[PBE0] trigonal AlIn2As2Sb in No. 156: computed direct band gap = 0.517 eV
[HSE06@PBE] β-Pb3P2O8 in R-3m, +1% biaxial strain in the (11-20) plane: computed direct band gap = 4.735 eV
[LDA] rhombohedral InScO3 in No. 155, +1% equibiaxial strain in (0001): computed direct band gap = 2.927 eV
[HSE03] trigonal Mg4As2O9 in No. 147: computed direct band gap = 2.708 eV
[r2SCAN] B-Ta2O5 in No. 15, +1.5% equibiaxial strain in (010): computed direct band gap = 3.638 eV; vs experiment: unstrained Ta2O5 (Amm2): band gap = 4.0 eV (powder, diffuse reflectance)
[PBE0@PBE] rhombohedral ordered Mg0.5Cd0.5S in No. 166, -1.5% equibiaxial strain in (0001): computed direct band gap = 3.309 eV
[HSEsol] orthorhombic TiSi2O6 in No. 21, uniaxial ε_[010] = -2.4%, ε⊥ = 0: computed direct band gap = 6.043 eV
[MS2] SrAl2HfO6 in R32: computed direct band gap = 3.883 eV
[GW (G0W0 from PBEsol)] rhombohedral ordered Al0.5In0.5N in No. 166, uniaxial strain ε = +2.25% along [0001]: computed direct band gap = 3.239 eV; vs experiment: Al0.5In0.5N (alloy, wurtzite, P63mc): optical gap = 2.56 eV (film, sputtered on sapphire, degenerate n-type 10^20-10^21 cm-3, Burstein-Moss shifted)
[HSE06@PBE] orthorhombic ordered Hf0.25Zr0.75O2 in No. 25, uniaxial strain ε = +2% along [010]: computed direct band gap = 6.163 eV
[PBE] HfSnS2Se2 in P3m1, +1.5% biaxial strain in the (0001) plane: computed direct band gap = 1.318 eV
[TPSS] rhombohedral ordered Ba0.5Sr0.5O in No. 166, -3.6% equibiaxial strain in (11-20): computed direct band gap = 2.348 eV
[PBE+D3(BJ)] rhombohedral ordered InSbSe0.5Te2.5 in No. 160, at the lattice parameters of Bi2Sb2SeTe5 (remark: doubtful: the gap is so narrow that the bands may be crossed or inverted): computed direct band gap = 0.373 eV
[r2SCAN+rVV10] W4SSe7 in P3m1: computed direct band gap = 1.106 eV
[HSE06] cubic ordered CdTe0.25S0.75 in No. 215, uniaxial ε_[111] = +2.4%, ε⊥ = 0: computed direct band gap = 1.357 eV
[HSEsol] cubic PtKCsF6 in No. 216: computed direct band gap = 4.959 eV
[WC] rock salt AgBr, -0.5% equibiaxial strain in (111): computed direct band gap = 2.522 eV; vs experiment: unstrained AgBr (phase not stated): smallest direct gap = 4.44 eV (4.2 K, exciton peak plus binding energy, optical absorption)
[AM05] MgCdO2 in P3m1, on the lattice of MgZnO2: computed direct band gap = 0.895 eV
[HSEsol] trigonal GeTiO4 in No. 149, -0.5% equibiaxial strain in (0001): computed direct band gap = 5.789 eV
[PBEsol] cubic ordered Mg0.75Cd0.25F2 in No. 221: computed direct band gap = 4.655 eV
[HSE06@PBE] monoclinic AlInO3 in No. 12: computed direct band gap = 3.821 eV
[HSE06@PBE] tetragonal Sn2LaKO6 in No. 123: computed direct band gap = 3.663 eV
[HSE06@PBE] γ-P3N5: computed direct band gap = 4.784 eV
[r2SCANh] rhombohedral ZnBe3S3Se in No. 160: computed direct band gap = 3.920 eV